Simulation summary

[GGA-PBEsol] L12 ScIr3: mean atomic volume = 14.8 Å^3/atom
[HSE] yttrium ruthenium gallium carbide YRu2Ga2C (P4/mmm): ΔHf = -0.54 eV atom⁻¹
[HSE] ordered Ga0.4Al0.6N (R3m): theoretical lowest direct band-gap energy E_dir = 4.201 eV; vs lab value: Ga0.4Al0.6N (alloy, wurtzite, P63mc): band gap = 4.72 eV (film, 295 K, optical transmission)
[GGA-PBEsol] silver cadmium iodide Ag2CdI4 (I-42m), under biaxial strain of +2.4% in the (100) plane, other dimensions fixed: min. optical phonon freq. at Γ (imag. as negative) = 30.24 cm-1, average high-frequency dielectric constant = 4.865, long-wavelength refractive index n∞ averaged over polarisation directions = 2.206
[GGA-PBEsol] ordered Mg0.25Cd0.25Zn0.5Te (P-42m): theoretical lowest direct band-gap energy E_dir = 1.210 eV
[GGA-PBEsol] Ti-Ag-In compound TiAg2In4 (P4/mmm): electrical resistivity at 300 K = 22.3 uOhm cm
[MS-PBEl] calcium cadmium bromide CaCdBr2 (R-3m) (remark: doubtful: it relaxed to a cell whose proportions differ from the given one's by over 8%): mh* (harmonic average over directions) = 0.927 mₑ
[r2SCAN-L] ordered Cd0.75Hg0.25SnS (Cm), [001] axis strained uniaxially by -1%: density of electronic states g(E) within roughly 0.4 eV on either side of the Fermi level = 0.210 states/eV per atom
[r²SCAN] TiCoAl5 (P4/mmm): mean atomic volume = 15.1 Å^3/atom
[rSCAN] InBPSb (R3m): mh* (harmonic average over directions) = 0.159 mₑ
[GGA-PBEsol] ordered Sr0.25Ca0.75O (Pm-3m), ε_biax = +1% in the (001) plane: total (electronic + ionic) dielectric constant = 22.7
[GGA-PBEsol] V-Zn-Al-Ga compound V3Zn6AlGa2 (C2/m): ΔHf = -0.16 eV atom⁻¹